Simulation summary

With r2SCAN+rVV10, we obtain for monoclinic Rb3KU2Se6 (space group No. 12) a formation energy from the elements of -1.6 eV atom⁻¹.

With r²SCAN, we obtain for cubic YbPb3 (space group No. 221) a formation energy from the elements of -0.4 eV atom⁻¹. Measurements on it find a formation enthalpy of -152.4 kJ/mol (298 K, Knudsen effusion mass spectrometry).

With r²SCAN, we obtain for tetragonal Pt2CrAl (space group No. 139) a formation energy from the elements of -0.8 eV atom⁻¹.

Calculations on monoclinic CaCF (space group No. 12) with r²SCAN yield a formation energy from the elements of -2.2 eV atom⁻¹.

Calculations on triclinic Rb2SnTeSe2 (space group No. 2) with r2SCAN+rVV10 yield a formation energy from the elements of -1.0 eV atom⁻¹.

Calculations on tetragonal TiRhIrSn (space group No. 119) with r²SCAN yield a formation energy from the elements of -0.7 eV atom⁻¹.

Calculations on double perovskite Cs2TlAgBr6 with r2SCAN+rVV10 yield a formation energy from the elements of -1.2 eV atom⁻¹.

Calculations on monoclinic Na2LiTl3I6 (space group No. 12) with r2SCAN+rVV10 yield a formation energy from the elements of -1.1 eV atom⁻¹.